Crystal & Space group & Case & experimental value & Functional & Remark & Result \\
\hline
neptunium monosulfide & Fm-3m & - & ordered moment 0.9 μB (NaCl type, for Np) & LDA (VWN) & - & mean Fermi velocity 1.054 10⁵ m/s; spin polarisation near the Fermi level 79.14 %; largest spin moment on one atom 3.344 μB \\
Al2SSe2 & I4_1md & at 4 GPa & - & AM05 & - & hole mass (harmonic mean over directions) 0.439 m_e \\
C6H4ClNO & P2_1 & +2% biaxial strain in the (100) plane, other dimensions held & - & mTASK & doubtful & electron effective mass 5.32 m_e \\
BaPt3Cu2 & P6/mmm & - & - & PET-OMAD-S (machine-learned potential) & - & volume 17.6 Å³/atom \\
SrCuSeF & P4/nmm & - & volume 18.25 Å³/atom (diffraction) & SevenNet-0 (machine-learned potential) & - & volume 18.6 Å³/atom \\
MgIrNiGa & F-43m & - & - & PBEsol & - & elastic constant C44 98.96 GPa; Poisson's ratio (Hill average) 0.380 \\
AgAuCdO2 & C2/c & - & - & SevenNet-0 (machine-learned potential) & - & volume 18.7 Å³/atom \\
pentacene & P-1 & at 0.5 GPa & C22H14 (P-1) at ambient pressure: optical gap 1.78 eV (10 K, reflectance and transmission) & r2SCAN+D4 & - & theoretical smallest direct gap 0.575 eV \\
Ni4Pt4Cu & I4/mmm & -1.5% biaxial strain in the (110) plane & - & PBEsol & - & magnetic moment 0.41 μB/atom \\
Mg4NiSTe4 & I-4 & - & - & PET-OMat-S (machine-learned potential) & - & shear modulus (Hill average) 8.91 GPa; Young's modulus (Hill average) 24.89 GPa; elastic constant C11 47.97 GPa; elastic constant C12 36.06 GPa; elastic constant C13 36.90 GPa; elastic constant C33 48.66 GPa \\
Co2Pt2Ni7 & C2/m & - & - & EAM (force field) & - & lowest optical phonon at the zone centre (negative if imaginary) 76.37 cm⁻¹ \\
Hf4MoC2N3 & I4mm & - & - & AM05 & - & density of states within about 0.2 eV of the Fermi level 0.368 states/eV per atom \\
Ca3Y & P4/nmm & - & - & r2SCAN & - & formation energy 0.03 eV/atom \\
Au2ZnGeS2Se2 & Fmm2 & - & - & r2SCAN & - & density of states within about 0.2 eV of the Fermi level 0.039 states/eV per atom \\
Y4Ni2ZnGa & R-3m & - & - & r2SCAN & - & density 6.025 g/cm³; mean distance to the nearest neighbour 2.998 Å; lattice constant a 4.908 Å; lattice constant c 24.11 Å; mean distance from the Ni site to its 14 nearest neighbours 3.207 Å \\
HfPdNiAl & P-6m2 & - & - & HSE06 & doubtful: it includes the strain energy of another functional's geometry & formation energy -0.80 eV/atom \\
Nb3VO6 & P6_322 & - & - & HSE06 & - & magnetic moment 0.20 μB/atom \\
Mg2V3O8 & C2/m & +3% biaxial strain in the (001) plane & - & r2SCAN & - & magnetic moment 0.08 μB/atom \\
rocksalt yttrium monosulfide & - & - & shear modulus 48.88 GPa (NaCl type, polycrystal), Young's modulus 125.5 GPa (single crystal, isotropic average of ultrasonic single-crystal elastic constants), C11 250 GPa, C12 20 GPa & PBEsol & - & density of states within about 0.2 eV of the Fermi level 0.440 states/eV per atom; mean Fermi velocity 8.951 10⁵ m/s; shear modulus (Hill average) 47.32 GPa; Young's modulus (Hill average) 123.2 GPa; elastic constant C11 256.7 GPa; elastic constant C12 27.36 GPa \\
Cr2Pd2AgAu3 & Fmmm & - & - & PBEsol+DMFT & - & largest lasting moment of a d shell in the paramagnet 4.465 μB; largest instantaneous moment of a d shell 4.531 μB \\
PtInGa & P4/nmm & - & - & PET-OMat-S (machine-learned potential) & - & formation energy -0.52 eV/atom \\
WRu3 & Imm2 & -1.5% uniaxial strain along [001] & - & GAM & - & density of states within about 0.2 eV of the Fermi level 0.843 states/eV per atom; mean Fermi velocity 4.359 10⁵ m/s \\
ZrNi4Au4 & I4/mmm & on the lattice of ZrPd4Au4 & - & r2SCAN & - & mean distance to the nearest neighbour 2.766 Å; mean distance from the Ni site to its 12 nearest neighbours 2.847 Å \\
PtS2 & P63mc & - & - & r2SCAN+rVV10 & - & electron effective mass 0.32 m_e \\
Ta5Al & C2/m & at 6 GPa & - & r2SCAN & - & longest distance from Al to its first shell of neighbours 3.448 Å; change in volume -2.995 % \\
As2SO2 & C2 & +1.5% biaxial strain in the (001) plane & - & PET-MAD-S 1.6+D3(BJ) (machine-learned potential) & - & volume 19.8 Å³/atom \\
FePd5Sb & P4/mmm & - & - & PBEsol & - & elastic Debye temperature 331.4 K \\
Gd2Zn2Cu & C2/m & - & - & vdW-DF-cx+U & - & density of states within about 0.2 eV of the Fermi level 0.809 states/eV per atom; spin polarisation near the Fermi level 11.06 %; largest spin moment on one atom 7.010 μB \\
Ba2Cu3Se2Te2 & I4/mmm & on the lattice of Ba2Ag3Se2Te2 & - & HSE06 & - & theoretical band gap 0.00 eV \\
BaRhCoSn2 & P4/nmm & on the lattice of BaRhIrSn2 & - & HSE06 & - & theoretical band gap 0.00 eV \\
KBe2F5 & C2 & +1% uniaxial strain along [001] & - & r2SCANh & - & theoretical band gap 9.10 eV \\
ZnGa2S2TeSe & P1 & +1.6% uniaxial strain along [001] & - & HSE06 & - & onset of strong absorption (10 per μm) 3.317 eV; reflectance at 589 nm 20.53 %; refractive index at 589 nm 2.657; extinction coefficient at 589 nm 0.000; refractive index at 193 nm 2.588; extinction coefficient at 193 nm 1.908 \\